Simulation summary

V2MoO8 (Cmm2, no. 35), uniaxial strain ∥ [100]: +1.5% / PET-MAD-S 1.6 (machine-learned potential) / volume: 13.4 Å³/atom [measured: unstrained V2MoO8 (Cmm2): volume = 13.18 Å³/atom (diffraction)]
Fe7Ni2 (P-3m1, no. 164), (0001) in-plane biaxial strain of +3.6%, no out-of-plane cell relaxation / hybrid DFT (HSE06) / magnetic moment: 2.50 μB/atom
Ta2MoCo8Ni (P3m1) / SOGGA (remark: doubtful: it includes the strain energy of another functional's geometry) / formation energy: -0.07 eV/atom
ScInC3N6 (Cm, no. 8), at the lattice parameters of YScC3N6 / hybrid DFT (HSE06) / calculated smallest direct gap: 3.054 eV / median energy of the optical transitions: 7.429 eV
Pt2SbN3 (P21, no. 4) / DFT (r2SCAN) / volume: 14.8 Å³/atom
Cd2Hg2Se3S (Pm, no. 6), at the lattice parameters of Mg2Hg2Se3S / Hartree-Fock / median energy of the optical transitions: 12.30 eV
Mg3ZnPb2S4Se2 (P1, no. 1), at the lattice parameters of Mg3ZnCd2S4Se2 / DSH / calculated smallest direct gap: 3.190 eV
MnRh2In (P4/mmm, no. 123), under biaxial strain of +1% in the (001) plane / SevenNet-0 (machine-learned potential) / volume: 15.6 Å³/atom